formula & space group & system & theory & remark & result & measured \\
\hline
gallium antimonide (GaSb) & - & - & PBE+D3 & - & C33 78.7 GPa; C44 39.5 GPa; C66 39.5 GPa & C44 = 44.4 GPa \\
gallium(III) nitride (GaN) & - & - & BEEF-vdW & without LO-TO splitting & highest optical phonon frequency at Γ 651 cm^-1 & highest zone-centre phonon = 692 cm⁻¹ (300 K, inelastic x-ray scattering) \\
Cr7C3 & Pnma & - & revPBE+D3 & - & cell volume per atom 9.1 Å³ per atom & volume = 9.63 Å³/atom (diffraction) \\
rhombohedral cadmium(II) chloride (CdCl₂) & R-3m, no. 166 & - & HSE06 & - & formation enthalpy -1.24 eV/atom & formation enthalpy = -391.5 kJ/mol (298 K) \\
YbVO4 & I41/amd & - & vdW-DF3-opt2 & - & formation enthalpy -2.91 eV/atom & - \\
hexagonal Pd₂Ge & - & - & vdW-DF2 & - & lattice parameter a 6.968 angstrom; length of lattice vector c 3.692 angstrom & a = 6.712, c = 3.408 Å (Fe2P type) \\
magnesia (MgO) & - & - & r2SCAN0 & of the electrons alone, at long wavelengths & RI 1.68; birefringence δ 0.000 & refractive index = 1.74 (at 589 nm) \\
danburite (CaSi₂B₂O₈) & - & - & HSE06 & - & ε∞ 2.62 & - \\
Heusler Rh2MnSn & Fm-3m & - & optB86b-vdW & - & formation enthalpy -0.41 eV/atom & - \\
tetragonal bismuth chloride oxide & P4/nmm, no. 129 & - & optB88-vdW & - & lattice parameter a 3.926 angstrom; length of lattice vector c 7.429 angstrom & a = 3.883, c = 7.347 Å (tetragonal) \\
double perovskite NbYbSr₂O₆ & - & - & B3LYP & - & cell volume per atom 14.1 Å³ per atom & volume = 13.83 Å³/atom (295 K, diffraction) \\
orthorhombic Be₂BO₄H & Pbca, no. 61 & - & r2SCAN+D3 & - & lattice parameter a 4.419 angstrom; lattice parameter b 9.685 angstrom; length of lattice vector c 12.060 angstrom & a = 4.436, b = 9.654, c = 12.347 Å (diffraction, on the paper's own axes) \\
Mn3Al2Si3O12 & Ia-3d & - & PBEsol & - & formation enthalpy -2.44 eV/atom & formation enthalpy = -2.9505 eV/atom (spessartine, 298 K) \\
monoclinic In₃AgK₂Se₆ & C2/c, no. 15 & - & vdW-DF-cx & - & formation enthalpy -0.71 eV/atom & - \\
tetragonal dicobalt boride (Co₂B) & I4/mcm, no. 140 & - & revPBE+D3 & - & spin moment at the Co site 1.00 Bohr magnetons & ordered moment = 0.764 μB (for Co, saturation magnetization) \\
MnGeAs2 & I-42d & on the r2SCAN structure & CAM-B3LYP & - & calculated minimum direct band gap 4.23 eV & - \\